First-principles data

At the DFT-PBEsol level, orthorhombic Ag₂GeS₃ in #36 (-3.6% uniaxial deformation along [010]) shows a mean atomic volume of 21.4 Å³/atom. As measured, unstrained Ag2GeS3 (Cmc21) has a volume of 22.06 Å³/atom (diffraction).
At the DFT-r2SCAN level, trigonal Ta₃NaRb₂Se₉ in #164 shows a crystallographic density D_x of 6.080 g/cm^3, an average distance from each atom to its closest neighbor of 2.753 angstrom, a cell length a of 7.196 angstrom, a unit-cell parameter c of 8.815 angstrom and an average Se-site bond length (2 nearest neighbors) of 2.544 angstrom.
According to DFT-PBEsol, tetragonal Cd₄SSe₃ in #123 has a mean atomic volume of 21.8 Å³/atom.
According to OFR2, tetragonal BiY₂O₂ in #139 (+2.4% uniaxial deformation along [100]) has an electronic DOS in a window of about ±0.2 eV centered on the Fermi energy of 0.129 states/eV per atom.
According to PET-OMat-S+D3(BJ) (machine-learned potential), Sn6Ge5Si5 in P3m1 has an elastic modulus C44 of 29.66 GPa, a Hill-averaged Poisson ratio of 0.204, an empirical Vickers hardness estimate of 5.049 GPa, a polycrystalline longitudinal sound velocity of 4.344 km s⁻¹, a transverse elastic wave velocity in the polycrystal of 2.649 km s⁻¹ and a Debye temperature from elastic wave velocities of 292.2 K.
According to PET-OMat-S (machine-learned potential), rhombohedral ZnGaInO₄ in #160 ((112̄0)-plane biaxial strain: -3%) has an E_strained − E_unstrained of 15.09 meV atom⁻¹ and an average in-plane normal stress (+ tensile, − compressive) of -6.479 GPa.
At the DFT-r2SCAN level, wadsleyite (Mg2SiO4) in Imma (remark: doubtful) shows a harmonic average of the effective mass of holes over crystal directions of 2.357 mₑ.
According to DFT-r2SCAN, orthorhombic Pt₄Zr₂HfGe₂Si₂ in #71 has a Debye temperature from elastic wave velocities of 344.0 K.